| formula | space group | case | theory | remark | result | lab value |
|---|---|---|---|---|---|---|
| GaSb | - | (110) slab, 13.2 Å slab | PW91 | - | ionization energy 4.39 eV | ionisation energy = 4.76 eV (single crystal, (110) face, photoelectric threshold) |
| Si3C2Ge | P3m1 | Sb at the Ge position (SbGe), sublattice concentration 1/4 | DFT (r2SCAN) | doubtful: it includes the strain energy of another functional's geometry | substitution energy 1.63 eV | - |
| CdZn5O6 | P3m1 | Ag substituting for Zn (site 2 of 5), 1 in 20 | DFT (r2SCAN) | doubtful: the moment doesn't fit the electron count, so bands are partly filled on this k-mesh | net spin moment of the cell 0.826 μB; largest spin moment on one atom 0.234 μB | - |
| Zn2BiNbN4 | Pm | Sn at the Bi position (SnBi), -0.75% biaxial strain in the (010) plane (indexed on the ordered cell), 1 in 4 | DFT-PBE | - | substitution energy -0.59 eV | - |
| zircon-type LuPO4 | I41/amd | neutral Lu vacancy (VLu), 36 atoms per supercell, pure elements as reference | DFT-PBEsol | - | defect formation energy 15.35 eV | - |
| GeSb2Te4 | R-3m | Cd substituting for Sb, 1 in 8 | DFT-PBEsol | - | density of states within about 0.4 eV of the Fermi level 0.425 states/eV per atom | - |
| GdYGe2 | Amm2 | (010) surface, 4.3 Å film | DFT (r2SCAN) | - | largest spin moment on one atom 7.281 μB | - |
| W4MoN5 | Amm2 | S at the N position (SN) (site 3 of 5), S doping level: 10% | DFT-PBEsol | - | density of states within about 0.4 eV of the Fermi level 0.470 states/eV per atom | - |
| β-WSi2 | - | (0001) slab, 13.3 Å slab | PW91 | - | calculated band gap 0.00 eV | WSi2 (hexagonal, P6222): band gap = 0.4 eV (film, thermal gap from intrinsic region above 800 K, metastable phase, sheet resistivity vs temperature) |
| AuPS4 | I-4 | (100) slab, 9.8 Å slab | HSEsol | - | ionization energy 6.59 eV | - |
| Ge2SSe | P21/m | freestanding sheet, 2 monolayers | DFT (LDA) | - | ionization energy 4.84 eV | Ge2SSe (alloy, Pnma): ionisation energy = 5.6 eV (XPS) |
| BaSrTi2O6 | P4mm | neutral Ti vacancy (5-fold site), 30-atom cell, from the pure elements | SevenNet-0 (machine-learned potential) | - | defect formation energy 13.73 eV | - |
| SnGe4Si7 | Cm | P at the Si position (PSi) (site 2 of 7), P doping level: 3.57% | DFT (r2SCAN) | - | lattice constant a 20.52 Å; lattice constant b 3.956 Å; lattice constant c 6.893 Å; mean distance from the doped site to its 4 nearest neighbours 2.389 Å; change in volume per atom -0.224 % | - |
| AlB2-type NbB2 | P6/mmm | C substituting for B, under +1.2% of biaxial strain in the (0001) plane, 12.5% C | DFT (LDA) | - | density of states within about 0.4 eV of the Fermi level 0.367 states/eV per atom | - |
| Rb2ClI | P4/mmm | Se substituting for Cl, 1 in 8 | DFT (LDA) | doubtful: it includes the strain energy of another functional's geometry | substitution energy 3.34 eV | - |
| Sc2Ti2O7 | C2/m | Mg at the Sc position (MgSc), Mg doping level: 25% | DFT-PBE | - | net spin moment of the cell 1 μB; largest spin moment on one atom 0.158 μB | - |
| ScGaN2 | P3m1 | - | DFT-PBE | - | hole mass (harmonic mean over directions) 2.637 m_e; shear modulus (Hill average) 58.90 GPa; Young's modulus (Hill average) 155.8 GPa; elastic constant C11 244.9 GPa; elastic constant C12 107.8 GPa; elastic constant C13 106.0 GPa | - |
| PtPdGeSi | Pmc21 | - | DFT-PBEsol | - | energy of formation -0.59 eV/atom | - |
| PtPBr | P3m1 | freestanding sheet, 3 monolayers | DFT (LDA) | doubtful | electron affinity 4.84 eV | - |
| ScInN2 | P4/mmm | (110) slab, 6.8 Å slab | hybrid DFT (HSE06) | - | ionization energy 4.07 eV | - |
| SnHfSiO6 | P2 | - | DFT-PBEsol | - | highest zone-centre vibration of the computed cell 1038 cm⁻¹ | - |
| Si4Ge3Sn | P3m1 | neutral Ge antisite on the Si site (GeSi) (next to 4 Ge), 32 atoms per supercell, pure elements as reference | DFT (r2SCAN) | doubtful: it includes the strain energy of another functional's geometry | defect formation energy -0.07 eV | - |
| MgZn3O4 | Cm | (010) slab, 8.1 Å slab | DFT (LDA) | - | electron affinity 4.56 eV | - |
| In2SeS | C2/m | - | DFT (LDA) | - | hole mass (harmonic mean over directions) 0.251 m_e; shear modulus (Hill average) 20.58 GPa; Young's modulus (Hill average) 53.21 GPa; Poisson's ratio (Hill average) 0.293 | - |